compound, space group, case, method, remark, result, measured
fct FePt, -, -, DFT-LDA, -, volume 13 Å³/atom, volume 13.80 Å³/atom (diffraction)
AgLaO2, R-3m, -, r2SCAN meta-GGA, -, volume 19 Å³/atom, -
Hf3C2, P-3m1, -, HSE06 hybrid DFT, -, E_f -0.9 eV atom⁻¹, -
Ru4CoAu4, I4/mmm, -2.4% (100) biaxial strain, DFT (PBEsol), -, volume 14 Å³/atom, -
VSe, Cmcm, "+3% uniaxial strain along [010], other dimensions held", DFT (PBEsol), -, net spin moment 0.0 μB/atom, -
TlPbBr3, Pnma, -, DFT-LDA, doubtful: it includes the strain energy of another functional's geometry, E_f -1.1 eV atom⁻¹, -
MgCdCoAs2O8, P1, +0.8% biaxial strain in the (001) plane, HSE06 hybrid DFT, -, net spin moment 0.2 μB/atom, -
UNCl, P4/nmm, -, DFT-LDA, doubtful, calculated bandgap 0.0 eV, -
Si3GeO8, I-42m, -, r2SCAN+D3(BJ), -, E_f -2.5 eV atom⁻¹, -
HfWMn4, P-3m1, -, MACE-MPA-0 (machine-learned potential), -, stiffness matrix element C44 62.31 GPa; Poisson's ratio (Hill) 0.348; longitudinal wave velocity of the polycrystalline aggregate 4.912 km/s; vt (polycrystal) 2.369 km/s; θD from elastic constants 335.1 K, -
TiAuGa, P-6m2, -, AM05, -, E_f -0.5 eV atom⁻¹, -
Mg2ScN, R-3m, -, DFT-LDA, -, stiffness matrix element C44 17.86 GPa; Poisson's ratio (Hill) 0.310; longitudinal wave velocity of the polycrystalline aggregate 6.369 km/s; vt (polycrystal) 3.344 km/s; θD from elastic constants 434.7 K, -
ordered CdPb2Se1.5S1.5, P1, in the Cd2Hg4Se3S3 lattice, M06-SX, -, calculated minimum direct energy gap 2.015 eV, -
Ga2AlN2As, P63mc, -, rev-vdW-DF2, -, volume 15 Å³/atom, -
RbAgBr3, I4/m, +1% uniaxial strain along [100], HSE06 hybrid DFT, -, D(E) averaged from about 0.2 eV below to about 0.2 eV above EF 0.184 states/eV per atom, -
Al6BAs7, R3m, "+2.25% (0001) biaxial strain, out-of-plane dimension fixed", r2SCAN meta-GGA, -, conduction-band effective mass 0.10 m_0, -